Relaxed structures from a DFT study of cubic SrTiO3 (Pm-3m) with Sn on 6.25% of the Ti sites (1.0×10²¹ cm⁻³); periodic array of neutral dopants, at the undoped r2SCAN lattice

They can include metastable forms, forms that only their symmetry keeps from distorting, and reference structures, such as a clean host or a free molecule. Many lattices were held, and may come from another functional.

A doped cell (48 O, 1 Sn, 16 Sr and 15 Ti atoms), relaxed in r2SCAN on the undoped crystal's lattice:
80
Lattice="0 7.8133 7.8133 7.8133 0 7.8133 7.8133 7.8133 0" pbc="T T T"
Sn 1.954 1.954 1.954
Ti 5.861 5.86 1.953
O 7.81 5.851 1.96
Sr 3.926 3.928 3.927
Sr 7.814 3.907 3.906
O 1.956 5.861 3.912
O 5.858 5.863 3.912
Sr 7.794 7.793 3.926
O 5.858 9.766 3.912
O 9.759 9.781 3.967
O 3.911 1.953 5.864
Ti 5.86 1.954 5.86
O 7.811 1.956 5.859
O 5.859 3.91 5.86
O 9.77 3.91 5.861
Ti 1.954 5.86 5.86
O 3.909 5.862 5.866
Ti 5.861 5.86 5.86
O 7.812 5.86 5.862
Ti 9.768 5.86 5.86
O 5.861 7.812 5.866
O 9.77 7.81 5.862
O 13.675 7.811 5.865
Ti 5.861 9.767 5.859
O 7.811 9.765 5.879
Ti 9.767 9.767 5.879
O 5.864 11.723 5.86
O 9.767 11.725 5.884
Sr 3.907 3.906 7.815
Sr 7.795 3.926 7.795
O 1.949 5.862 7.813
O 5.864 5.857 7.812
O 9.769 5.88 7.81
Sr 3.926 7.794 7.792
Sr 7.814 7.814 7.814
Sr 11.721 7.815 7.815
O 5.867 9.77 7.813
O 9.775 9.757 7.821
O 13.657 9.769 7.811
Sr 7.814 11.72 7.814
O 5.865 13.671 7.813
O 9.77 3.966 9.754
Ti 5.861 5.86 9.766
O 7.812 5.871 9.768
Ti 9.768 5.879 9.766
O 11.726 5.869 9.767
O 5.874 7.81 9.765
O 9.771 7.82 9.776
O 13.663 7.81 9.767
O 3.968 9.766 9.779
Ti 5.878 9.767 9.766
O 7.824 9.766 9.762
Ti 9.765 9.767 9.767
O 11.716 9.768 9.775
Ti 13.655 9.767 9.766
O 15.569 9.767 9.759
O 5.875 11.723 9.772
O 9.768 11.714 9.758
O 13.665 11.724 9.77
Ti 9.767 13.656 9.766
O 11.725 13.664 9.766
O 9.769 15.568 9.784
O 5.862 5.863 11.723
Sr 7.814 7.814 11.72
Sr 11.72 7.815 11.719
O 5.881 9.764 11.725
O 9.762 9.776 11.715
Sr 11.72 11.719 11.719
Sr 15.608 11.739 11.74
O 9.77 13.651 11.726
Sr 11.74 15.606 11.741
O 7.812 5.863 13.673
O 9.768 7.811 13.653
Ti 9.767 9.767 13.655
O 11.726 9.768 13.658
O 11.725 13.672 13.676
Ti 13.675 13.674 13.673
O 9.78 9.752 15.569
Sr 11.739 11.741 15.606
Sr 15.608 15.608 15.607
